DFT results

| crystal | symmetry | experimental value | functional | bulk modulus K [GPa] |
|---|---|---|---|---|
| orthorhombic calcium bismuth tantalate | - | - | DFT (r2SCAN) | 83 |
| gamma-magnesium orthosilicate | - | bulk modulus = 184 GPa (γ (spinel)) | DFT (r2SCAN) | 195 |
| Be4CoSi | F-43m | - | DFT (r2SCAN) | 166 |
| LaPd4Ra3 | P2_1/m | - | DFT (r2SCAN) | 32 |
| Nb6O11Si2 | R-3m | - | DFT (r2SCAN) | 145 |
| AlPt4Zn11 | P-42m | - | DFT (r2SCAN) | 151 |
| BaCuP | P6_3/mmc | - | r2SCAN+rVV10 | 66 |
| BeO4SiZn | I-4 | - | DFT (r2SCAN) | 135 |
| Y3HfSn8 | P-1 | - | DFT (r2SCAN) | 69 |
| Pt5Ga2Si8 | I4/m | - | DFT (r2SCAN) | 164 |
| HfLaN2 | P6_3/mmc | - | DFT (r2SCAN) | 179 |
| Ca3Mg2As3 | P63/mcm | - | r2SCAN+rVV10 | 51 |
| chalcopyrite-type zinc germanium phosphide | - | bulk modulus = 79 GPa (energy-dispersive x-ray diffraction in a diamond anvil cell) | DFT (r2SCAN) | 84 |
| L12 PbPd3 | - | - | DFT-PBEsol | 160 |
| CoPd5Te4 | C2 | - | DFT-PBEsol | 101 |
| S18Se8Ti13 | P-3m1 | - | r2SCAN+rVV10 | 40 |